VCuLi2S4 in No. 111 was studied in r2SCAN, where its calculated density equals 2.26 g cm⁻³, its energy relative to competing phases equals -4 meV atom⁻¹ and its cohesive energy Ec equals 4.03 eV per atom. Ni4CoTa2 in No. 12 was studied in r2SCAN, where its maximum local magnetic moment equals 1.37 μB, its spontaneous magnetization equals 0.00 T, its Fermi-level spin polarization magnitude equals 0.00 % and its energy by which FM order is favored over the best competing order equals -11 meV per magnetic atom. Within r2SCAN with independent particles and HSE06's gap, at 589 nm, ordered BaHf0.25Ti0.75O3 in No. 107 is found to have a refractive-index anisotropy Δn at 589 nm (when below the direct energy gap) of 0.042 and a refractive index at 589 nm (for photon energies below the direct gap) of 2.25. Within r2SCAN, ordered Ba0.5Ca1.5ScTaO6 in No. 201 is found to have a calculated density of 5.89 g cm⁻³, an energy relative to competing phases of 24 meV atom⁻¹ and a cohesive energy Ec of 6.79 eV per atom. In the lab, AlGaO3 (alloy, R-3c) shows a band gap of 6.45 eV (film, XPS energy-loss onset). Within r2SCAN, AlGaO3 in No. 161 is found to have a calculated Eg (direct) of 4.89 eV. Within Meep, on r2SCAN, Mo2SiAs in No. 187 is found to have an image contrast of the mask's dense lines of 96.4 % and a mask-induced best-focus difference between two pitches of 5.4 nm. BeBiSiBO6 in No. 29 was studied in r2SCAN, where its shear modulus equals 56 GPa and its E equals 106 GPa. Within anisotropic Eliashberg theory in r2SCAN, Ru3CoB6 in No. 156 (spin-orbit: if heavy) is found to have an anisotropic Eliashberg Tc (r2SCAN, with any spin-orbit correction) of 0.1 K. Within a calculation of effective masses (r2SCAN on HSE06's structure, without spin-orbit coupling), SnP2O7 in P21/c is found to have an abs(Ec↑ − Ec↓) of 0.00 eV, an energy separation to the next conduction band at the CBM of 0.67 eV, a smallest energy separation to the next band among states near the valence band maximum of 0.00 eV, a lowest hole effective mass in any crystal direction of 3.30 mₑ, a largest principal effective mass of holes of 39.87 mₑ and a splitting between the spin-up and spin-down valence band maxima of 0.00 eV. Within r2SCAN+rVV10, ZrCuCsSe3 in No. 63 is found to have a frequency of the highest optical mode at q = 0 neglecting LO–TO splitting of 232 cm-1, a frequency of the most intense IR-active mode of 98 cm-1, an IR intensity ratio I_max/ΣI of 41 %, an integrated molar absorption coefficient of the strongest IR line of 1022 km/mol per formula unit and a total IR intensity per unit volume of 15.90 km/mol per Å³. ZrLiSe2 in No. 227 was studied in r2SCAN, from the optical spectrum, where its intraband plasma frequency equals 3.26 eV. CoSn in P6/mmm was studied in r2SCAN, where its maximum local magnetic moment equals 1.11 μB, its spontaneous magnetization equals 0.00 T, its Fermi-level spin polarization magnitude equals 0.00 % and its energy by which FM order is favored over the best competing order equals -27 meV per magnetic atom. LiTlS in P4/nmm (temperature: 300) was studied in Boltzmann equation in r2SCAN+rVV10, where its isotropic average of the lattice thermal conductivity tensor at 300 K (Boltzmann transport, r2SCAN meta-GGA) equals 1.05 W/m·K, its mean phonon Γ/ω at 300 K (r2SCAN BTE) equals 6.09 % and its fraction of the phonon thermal conductivity carried by interband tunneling at 300 K (r2SCAN BTE) equals 12.34 %. AgRa in No. 63 was studied in r2SCAN with the coupling to phonons, where its Sommerfeld constant γ from r2SCAN equals 4.06 mJ/(mol K²). Within PBEsol, SnRh2Ti3O in No. 227 is found to have an E_form of -1.26 eV per atom. Sc3SeS3 in No. 8 was studied in r2SCAN, where its E_form equals -2.11 eV per atom.